First-principles data

Zn2SSe (P3m1) by DFT (PBE) → cell length a 3.942 angstrom, c lattice constant 6.475 angstrom, ρ 4.607 g/cm^3, average nearest-neighbour interatomic distance 2.389 angstrom, shortest S–X distance (X in the first shell) 2.358 angstrom, maximum first-shell bond length around sulfur 2.391 angstrom
ordered SnS₀.₇₅Se₀.₂₅ (Imm2), uniaxially strained by -2% along [100] by DFT-LDA → strain energy 2.233 meV/atom, uniaxial normal stress (compression negative) -1.519 GPa
PbSeSnTe (P4/mmm), uniaxially strained by +1.5% along [001] by PET-OMAD-S (machine-learned potential) → strain energy 2.375 meV/atom, uniaxial normal stress (compression negative) 1.638 GPa
smithsonite (ZnCO3) (R-3c), -2.4% uniaxial strain along [0001] by AM05 → volume per atom 9.3 Å³/atom; vs measured: unstrained ZnCO3 (R-3c): volume 9.39 Å³/atom (diffraction)
CuInTe₂ (C2/m), -1% biaxial strain parallel to (100) by LDA (VWN) → density of states within about 0.2 eV of the Fermi energy 0.650 states/eV per atom, Fermi velocity averaged over the Fermi surface 5.888 10⁵ m/s
Ga₅InN₆ (P3m1) by r2SCAN meta-GGA → calculated Eg^dir 1.187 eV
MnO₆Sr₂Tl₂ (I4/mmm) by PBE+U → largest on-site spin moment 3.830 μB
AgAuCd2Bi2 (R3m), +1% biaxial strain in the (0001) plane by DFT (PBE) → density of states within about 0.2 eV of the Fermi energy 0.367 states/eV per atom, strain energy 0.814 meV/atom, ⟨σ∥⟩ (tension positive) 0.604 GPa